First-principles data

HfVN<sub>2</sub> (Pmmn) by vdW-DF-C09 → cell volume per atom 10 Å³ per atom
ordered NaSbTe<sub>0.5</sub>Se<sub>1.5</sub> (Pm) by GW (G0W0 from PBE) → calculated E<sub>gap</sub> 1.2 eV
ordered Hf<sub>0.25</sub>Zr<sub>0.25</sub>Ti<sub>0.5</sub>O<sub>2</sub> (C2/m), -0.75% axial strain in the [001] direction by DFT (PBE) → maximum distance from Hf to its first-shell neighbors 2.108 Å, mean transverse strain ε<sub>trans</sub> 0.274 %
B2 NiGa by r2SCAN meta-GGA → cell volume per atom 12 Å³ per atom [observed: volume = 12.09 Å³/atom (diffraction)]
W3NbSe2Te6 (Pm) by r2SCAN meta-GGA (remark: doubtful: it includes the strain energy of another functional's geometry) → E<sub>f</sub> -0.3 eV per atom
Ag<sub>2</sub>Sn<sub>2</sub>C<sub>3</sub> (R3m) by DFT (PBE) → D(E) averaged from about 0.2 eV below to about 0.2 eV above E<sub>F</sub> 0.247 states/eV per atom
Zn2Ga3AlO8 (R-3m), -0.75% biaxial strain in the (0001) plane by PBE0@PBE → calculated smallest direct gap 5.585 eV
TiV<sub>2</sub>NbO<sub>8</sub> (Cmmm), biaxial ε<sub>∥</sub> = +2.4%, (100) plane by r2SCAN meta-GGA → magnetic moment per atom 0.2 μB per atom
CaCrO<sub>4</sub> (calcium chromate(VI)) (I4<sub>1</sub>/amd), biaxial ε<sub>∥</sub> = +0.75%, (001) plane by mBJ (remark: doubtful) → directionally averaged hole effective mass (harmonic mean) 6.293 mₑ
NbIr (P4/mmm) by DFT (PBE) → E<sub>f</sub> -0.5 eV per atom
Pb<sub>3</sub>Si<sub>3</sub>N<sub>8</sub> (Pm) by HSE06 hybrid DFT → calculated E<sub>gap</sub> 1.3 eV
ordered Ga<sub>1.5</sub>Al<sub>0.5</sub>O<sub>3</sub> (Cm) by SevenNet-0 (machine-learned potential) → E<sub>f</sub> -2.2 eV per atom
Hf<sub>3</sub>Ni<sub>2</sub>Si<sub>3</sub> (Cmcm), biaxial ε<sub>∥</sub> = +2.4%, (100) plane by PET-MAD-S 1.6 (machine-learned potential) → cell volume per atom 15 Å³ per atom [observed: unstrained Hf3Ni2Si3 (Cmcm): volume = 15.35 Å³/atom (diffraction)]
Ta<sub>2</sub>NbSi<sub>6</sub> (C222), +2.4% axial strain in the [010] direction by PET-MAD-S 1.6 (machine-learned potential) → E<sub>strained</sub> − E<sub>unstrained</sub> 7.406 meV atom⁻¹, uniaxial stress σ (positive in tension) 6.801 GPa
Cs<sub>2</sub>AgCoF<sub>6</sub> (Fm-3m) by DFT (PBEsol) → magnetic moment per atom 0.3 μB per atom
cubic Laves phase HfV<sub>2</sub> by DFT (PBE) (remark: without LO-TO splitting) → top zone-centre optical mode 250 cm^-1